{"formula": "Pb3ZrNb2O9", "sg": "Cm", "xc": "PBEsol", "cell volume per atom [Å3/atom]": 13.6}
{"formula": "Hf3SSe3Te2", "sg": "Cm", "case": "-2.25% uniaxial strain along [010]", "xc": "MS1", "theoretical bandgap [eV]": 0.00}
{"formula": "trigonal Ga2AlBP3Sb", "sg": "#156", "case": "+1.5% biaxial strain parallel to (0001), zero out-of-plane strain", "xc": "r²SCAN", "electronic DOS in a window of about ±0.2 eV centered on the Fermi energy [states/eV per atom]": 0.105, "E_strain [meV/atom]": 4.705, "mean in-plane stress σ∥ (positive = tensile) [GPa]": 2.566}
{"formula": "monoclinic Hf2Ti2SnS10", "sg": "#12", "xc": "HSE06+D3(BJ)", "theoretical minimum direct energy gap [eV]": 1.513}
{"formula": "Ta2Pt2Se5Te3", "sg": "P3m1", "xc": "r²SCAN+rVV10", "cell volume per atom [Å3/atom]": 24.2}
{"formula": "triclinic C34H44", "sg": "#2", "case": "at 4.5 GPa", "xc": "r²SCAN+D3(BJ)", "remark": "doubtful", "harmonic average of the effective mass of holes over crystal directions [m_e]": 3.329}
{"formula": "rhombohedral Mn2SSe2", "sg": "#166", "xc": "r²SCAN-L", "electronic DOS in a window of about ±0.2 eV centered on the Fermi energy [states/eV per atom]": 0.430, "spin polarization near EF [%]": 38.62, "largest single-site spin moment (m_max) [μB]": 3.777}
{"formula": "GdMnSi", "sg": "P4/nmm", "case": "+0.5% biaxial strain in the (100) plane", "xc": "r²SCAN", "net magnetization [Bohr magnetons per atom]": 3.22, "observed": "unstrained GdMnSi (P4/nmm): saturation moment per atom 1.667 μB (magnetisation)"}
{"formula": "PdPtNi4B2", "sg": "Amm2", "case": "+1.6% biaxial strain in the (001) plane", "xc": "r²SCAN+rVV10", "electronic DOS in a window of about ±0.2 eV centered on the Fermi energy [states/eV per atom]": 0.655, "E_strain [meV/atom]": 4.842, "mean in-plane stress σ∥ (positive = tensile) [GPa]": 4.764}
{"formula": "TiP-type HfAs", "case": "biaxially strained by +1% in the (0001) plane", "xc": "PET-OMat-S (machine-learned potential)", "E_strain [meV/atom]": 1.932, "mean in-plane stress σ∥ (positive = tensile) [GPa]": 1.533}
{"formula": "trigonal Nb3Co8Zn", "sg": "#156", "xc": "PBEsol", "theoretical bandgap [eV]": 0.00}
{"formula": "Fe10CoPd", "sg": "C2/m", "case": "+1% uniaxial strain along [010]", "xc": "r²SCAN+rVV10", "electronic DOS in a window of about ±0.4 eV centered on the Fermi energy [states/eV per atom]": 0.538, "spin polarization near EF [%]": -52.26, "largest single-site spin moment (m_max) [μB]": 3.025}
{"formula": "rhombohedral CdPb2Br6", "sg": "#166", "xc": "rev-vdW-DF2", "remark": "doubtful: it includes the strain energy of another functional's geometry", "ΔEf [eV per atom]": -1.11}
{"formula": "trigonal Bi4As2Se3", "sg": "#164", "case": "uniaxially strained by -0.75% along [1-100]", "xc": "rev-vdW-DF2", "cell volume per atom [Å3/atom]": 28.1}
{"formula": "monoclinic LaBiO2Te", "sg": "#11", "xc": "HSE06", "photon energy at which the absorption coefficient reaches 10 μm⁻¹ [eV]": 3.106, "R(589 nm) [%]": 26.92, "real refractive index (589 nm)": 3.156, "589 nm extinction coefficient": 0.000, "real refractive index (193 nm)": 1.682, "193 nm extinction coefficient": 1.722}
{"formula": "trigonal Ba3Fe2SnO9", "sg": "#164", "xc": "r²SCAN", "ΔEf [eV per atom]": -2.26}
{"formula": "orthorhombic ScWN3", "sg": "#26", "xc": "r²SCAN", "cell volume per atom [Å3/atom]": 12.0}
{"formula": "Gd2AgZn", "sg": "P4/mmm", "case": "+2% biaxial strain in the (001) plane", "xc": "HSE06", "net magnetization [Bohr magnetons per atom]": 3.81}
{"formula": "monoclinic AgCuSnTe3", "sg": "#11", "case": "under uniaxial strain of +1.6% in the [100] direction, other dimensions fixed", "xc": "HSE06", "theoretical bandgap [eV]": 0.00}
{"formula": "orthorhombic Si4H11NO2Te", "sg": "#31", "xc": "TPSS", "remark": "doubtful", "harmonic average of the effective mass of holes over crystal directions [m_e]": 5.393}
{"formula": "tetragonal Sc4ZrTaCo6", "sg": "#139", "xc": "HSE06", "theoretical bandgap [eV]": 0.00}
{"formula": "orthorhombic Co3Pd", "sg": "#44", "xc": "PBEsol", "ΔEf [eV per atom]": 0.08}
{"formula": "NbWRuNi5", "sg": "Pmm2", "case": "-2% biaxial strain in the (001) plane", "xc": "PBEsol", "cell volume per atom [Å3/atom]": 12.0}
{"formula": "rhombohedral ScCuO2", "case": "biaxially strained by +3% in the (0001) plane", "xc": "PBEsol+U", "cell volume per atom [Å3/atom]": 13.1, "observed": "unstrained ScCuO2 (R-3m): volume 12.75 Å³/atom (diffraction)"}